- GeN$_{4}$Y$_{2}$Zn (space group I$\bar{4}$2m): PET-OMat-S (machine-learned potential) volume 15.1 Å³ per atom
- In$_{7}$Ti (space group Fm$\bar{3}$m): r2SCAN+D3(BJ)-ATM volume 23.1 Å³ per atom
- CsCl-type CuPd: SevenNet-l3i5 (machine-learned potential) volume 13.7 Å³ per atom [expt.: volume = 13.34 Å³/atom (diffraction)]
- FeNiHf2O6 (space group R3): r²SCAN volume 11.4 Å³ per atom